First-principles data

Crystal; Symmetry; Functional; Remark; Result; lab value
paraelectric antimony sulfide iodide; -; HSE; -; calculated least direct gap 2.42 eV; smallest direct gap 1.88 eV (paraelectric, along c, 298 K, E parallel to c, absorption edge)
TlAgS; Pnma; HSE; -; calculated least direct gap 1.07 eV; -
K2NaInSb2; Cmce; HSE; -; calculated least direct gap 1.27 eV; -
NaTlO; R3m; HSE; -; calculated least direct gap 2.64 eV; -
Rb2Sn2O3; R-3m; r²SCAN; -; calculated least direct gap 1.37 eV; -
Na2ZnSiO4; Pc; r²SCAN; -; calculated least direct gap 4.07 eV; -
Pb3O2(OH)2; P-421c; HSE; -; "calculated least direct gap 3.87 eV; calculated band gap with spin-orbit coupling 3.54 eV"; -
Na4CuAuSb2; C2/m; HSE; -; calculated least direct gap 1.00 eV; -
RuOsSi2; P21; HSE; -; calculated least direct gap 0.92 eV; -
CaSiP2; P212121; r²SCAN; -; calculated least direct gap 2.25 eV; -
AgGe2SbTe4; R3m; r²SCAN; -; calculated least direct gap 0.75 eV; -
Al2Ge2Te5; P-3m1; HSE; -; calculated least direct gap 1.28 eV; -
lead aluminate (PbAl2O4); Ama2; r²SCAN; -; calculated least direct gap 4.48 eV; -
cubic BZO; Pm-3m; HSE; -; "calculated least direct gap 4.98 eV; density 6.23 g/cm³; energy above competing phases -48 meV/atom"; smallest direct gap 4.89 eV (cubic perovskite, UV-visible transmittance), density 6.26 g/cm³ (pycnometry)
InAlO3; P63/mmc; HSE; -; "calculated least direct gap 4.43 eV; density 5.82 g/cm³; energy above competing phases 35 meV/atom"; -
Cs2NaErCl6; Fm-3m; r2SCAN+rVV10; 4f levels left out; calculated least direct gap 5.83 eV; -